First-principles data

compound & space group & system & functional & remark & result & observed \\
\hline
ilmenite-type calcium stannate & - & Ir(Sn) center, 1 of 8 replaced & HSE06 & doubtful & computed widest band gap in the vicinity of the Fermi level 1.783 eV & undoped CaSnO3 (R-3): band gap 4.4 eV (powder, optical absorption) \\
ordered Sc0.25In0.25Al0.5N & Pmm2 & neutral In(Al) center (site 2 of 2), 32 atoms per supercell & PBE0-1/3 & - & computed widest band gap in the vicinity of the Fermi level 4.531 eV; computed E_gap (HOMO-LUMO) 4.531 eV & - \\
chalcostibite copper antimony disulfide & - & Li(Sb) center, 1 of 8 replaced & HSE06 & - & computed widest band gap in the vicinity of the Fermi level 1.432 eV; computed E_gap (HOMO-LUMO) 0.000 eV & CuSbS2 (Pnma): optical gap 1.4 eV (taken as an indirect edge, at an unstated temperature, by diffuse reflectance, on a powder) \\
AcYTl2Se4 & P2/m & neutral Tl-on-Ac antisite, 32-atom cell & LDA & - & computed widest band gap in the vicinity of the Fermi level 1.109 eV; computed E_gap (HOMO-LUMO) 0.000 eV & - \\
RbKTl2Cl4 & P2/m & neutral K-on-Rb antisite, 32-atom cell & PBEsol & - & computed widest band gap in the vicinity of the Fermi level 3.433 eV; computed E_gap (HOMO-LUMO) 3.433 eV & - \\
Ba2TlNbO6 & R-3 & - & SOGGA11 & - & computed widest band gap in the vicinity of the Fermi level 2.740 eV; computed E_gap (HOMO-LUMO) 2.740 eV & - \\
ZrSnSe4 & I-4 & - & LDA & - & computed widest band gap in the vicinity of the Fermi level 0.870 eV; computed E_gap (HOMO-LUMO) 0.870 eV & - \\
In2Ga6AsSe7 & P1 & middle pair & HSE06+D3(BJ) & - & computed widest band gap in the vicinity of the Fermi level 0.647 eV; cell spin magnetic moment 0.000 μ_B; maximum local spin moment 0.000 μ_B & - \\
In2GaAlP4 & Pm & - & r2SCAN+D4 & - & computed widest band gap in the vicinity of the Fermi level 1.720 eV; computed E_gap (HOMO-LUMO) 1.720 eV & Al0.25Ga0.25In0.5P (alloy, F-43m): band gap 2.25 eV (disordered alloy, at direct-indirect crossover composition) \\
Mg3N2 & Ia-3 & Sn substituting for Mg, 1 in 24 & DD-r2SCANH & - & computed widest band gap in the vicinity of the Fermi level 1.549 eV; computed E_gap (HOMO-LUMO) 1.433 eV & undoped Mg3N2 (Ia-3): band gap 2.8 eV \\
B5SbAs4 & R3m & - & mBJ & - & computed widest band gap in the vicinity of the Fermi level 1.090 eV; computed E_gap (HOMO-LUMO) 1.090 eV & - \\
RbFeSe2 & C2/c & P(Se) center, 1 of 16 replaced & SCAN0 & doubtful: the run may have ended in a false, metastable or unconverged electronic or spin state & computed widest band gap in the vicinity of the Fermi level 1.569 eV; computed E_gap (HOMO-LUMO) 0.000 eV & - \\